DFT results

[DFT (LDA)] ordered Ga₀.₅In₀.₅N in P3m1: calculated maximum bandgap in the neighbourhood of the Fermi energy = 0.448 eV, calculated energy separation between the highest filled and lowest empty states = 0.448 eV [experimental value: Ga0.5In0.5N (alloy, wurtzite, P63mc): band gap = 1.75 eV (film, 295 K, optical absorption)]
[rigid-ion Morse (force field)] h-MgO in P63/mmc, (10-10) surface, 15.1 Å film: surface energy = 1.08 J/m2 [experimental value: MgO (phase not stated): surface energy = 1.2 J/m² (single crystal, effective cleavage initiation energy, approximate mean, precracked and tested at 77 K, double-cantilever beam cleavage)]
[DFT-PBEsol] L10 NiFe(110) slab, 8.8 Å thin film: N(E) within ~0.2 eV of E_F = 0.875 states/eV per atom, spin polarization ratio near the Fermi energy = -58.57 %, largest atomic spin magnetic moment = 2.902 μB
[DFT-PBEsol] InSb-I(110) slab, 13.8 Å thin film: mean nearest-neighbour distance = 2.814 Å, film thickness t from the outermost nuclear positions = 12.13 Å, shortest interatomic distance = 2.800 Å
[DFT (LDA)] In2SeS, neutral S vacancy in a sheet, 36-atom cell: electron affinity = 5.03 eV
[DFT-PBE] Hf2TiVO8 in Cm: mean bond length at the Ti site for 5-fold coordination = 1.981 Å, mean bond length at the Hf site for 5-fold coordination = 2.050 Å
[MACE-MPA-0 (machine-learned potential)] Sn₅PbCd₂Se₂Te₆ in Fmmm: bulk modulus = 41 GPa
[DFT-PBE] ordered Sn₀.₅Si₀.₅O₂ in C2: calculated minimum direct band gap = 2.769 eV
[DFT-PBE] LaPtIn in P-62m: enthalpy of formation = -0.98 eV/atom
[DFT (LDA)] ordered Ge₀.₅Si₀.₅O₂(110) slab in I4₁md, 8.6 Å thin film (remark: doubtful: it includes the strain energy of another functional's geometry): surface energy = 1.45 J/m2
[DFT-PBEsol] LiAg7 in Fm-3m, Ni substituting for Ag (next to 12 Ag), 1 in 28: N(E) within ~0.4 eV of E_F = 0.311 states/eV per atom
[DFT (LDA)] Cu3Sn in P63/mmc, (0001) surface, 6.3 Å film (remark: doubtful: the k-mesh, or the interpolation on it, may be too coarse): work function Φ = 4.81 eV